Simulation summary

Ag2CuTaTe4 in P-42m was studied in vdW-DF2, where its bulk modulus B equals 17 GPa. Within PET-OMAD-S (machine-learned potential), WC-type NbN (at 5 GPa) is found to have a bulk modulus B of 318 GPa. As measured, NbN (hexagonal epsilon-NbN, P63/mmc) at ambient pressure has a bulk modulus of 373.3 GPa (ceramic, 300 K, ultrasonic interferometry). Within PBEsol, α-MgH2 in P4_2/mnm, No. 136 is found to have a bulk modulus B of 52 GPa. As measured, it has a bulk modulus of 43 GPa (give or take 2, at room temperature). Within SevenNet-0 (machine-learned potential), InGaBaS4 in P4/nbm, No. 125 is found to have a bulk modulus B of 27 GPa. Within PBEsol, Ta7NbPt2 in Amm2 is found to have a bulk modulus B of 221 GPa. CaB2SiO6 in R-3, No. 148 was studied in MACE-MPA-0 (machine-learned potential), where its bulk modulus B equals 142 GPa. Within HSE06, Mg2ScPt3 in P4/mmm is found to have a bulk modulus B of 135 GPa. TaPt2Cu in Pmmm was studied in PET-OMat-S (machine-learned potential), where its bulk modulus B equals 230 GPa. Zn3Mg4O7 in I4/mmm, No. 139 was studied in PET-OMAD-S (machine-learned potential), where its bulk modulus B equals 172 GPa. Within N12, Ga2MnBaGe in P4/mmm, No. 123 is found to have a bulk modulus B of 85 GPa. Within PET-OMAD-S (machine-learned potential), Pb3SrS4 in Pm-3m, No. 221 is found to have a bulk modulus B of 54 GPa. CuV3N in Pm-3m, No. 221 was studied in SOGGA11, where its bulk modulus B equals 203 GPa. Within HSE06, CdRh3Ca2 in R-3m, No. 166 is found to have a bulk modulus B of 105 GPa. HgCd4Se5 in I-4m2, No. 119 was studied in PET-OMat-S (machine-learned potential), where its bulk modulus B equals 44 GPa. InTi3N in Cmmm, No. 65 was studied in MACE-MPA-0 (machine-learned potential), where its bulk modulus B equals 114 GPa. Within SevenNet-0 (machine-learned potential), In3Zr2HfMg6 in C2/m, No. 12 is found to have a bulk modulus B of 67 GPa. TiTa2ZrSi2 in Cm, No. 8 was studied in PBEsol, where its bulk modulus B equals 180 GPa. Within PET-OMat-S (machine-learned potential), Pt2PdAs2 in R-3m, No. 166 is found to have a bulk modulus B of 136 GPa. Within r2SCAN, Ru2Nb in Immm, No. 71 is found to have a bulk modulus B of 255 GPa. NbHf2Sb in P4/mmm, No. 123 was studied in PET-OMat-S (machine-learned potential), where its bulk modulus B equals 125 GPa. LuY2F3Br6 in C2/m, No. 12 was studied in SevenNet-l3i5+D3(BJ) (machine-learned potential), where its bulk modulus B equals 18 GPa. Within HSE06, SnIrZrLi in F-43m, No. 216 is found to have a bulk modulus B of 156 GPa. Cu2Lu2Sr2Se3S3 in Cm, No. 8 was studied in PBEsol, where its bulk modulus B equals 59 GPa. IrLaGe2Si in I4mm, No. 107 was studied in MACE-MPA-0 (machine-learned potential), where its bulk modulus B equals 114 GPa. Within PBEsol, PdNi5 in R32, No. 155 is found to have a bulk modulus B of 220 GPa. Ti2RhZn in Fm-3m was studied in HSE06, where its bulk modulus B equals 165 GPa. Within MACE-MPA-0+D3(BJ) (machine-learned potential), Mg2Zn3STe4 in R3m is found to have a bulk modulus B of 50 GPa. Within GAM, MoTa2 in P4/nmm, No. 129 is found to have a bulk modulus B of 218 GPa. Ga3Au2Ca in P6/mmm, No. 191 was studied in HSE06, where its bulk modulus B equals 76 GPa. AlZnScO4 in R3m, No. 160 was studied in PET-OMAD-S (machine-learned potential), where its bulk modulus B equals 180 GPa. Within PBEsol, RhIrBaP2 in I-4m2, No. 119 is found to have a bulk modulus B of 105 GPa. Within PBEsol, Au5Cr in P2/m, No. 10 (remark: not the ground state; doubtful: it relaxed to a cell whose proportions differ from the given one's by over 8%) is found to have a bulk modulus B of 163 GPa.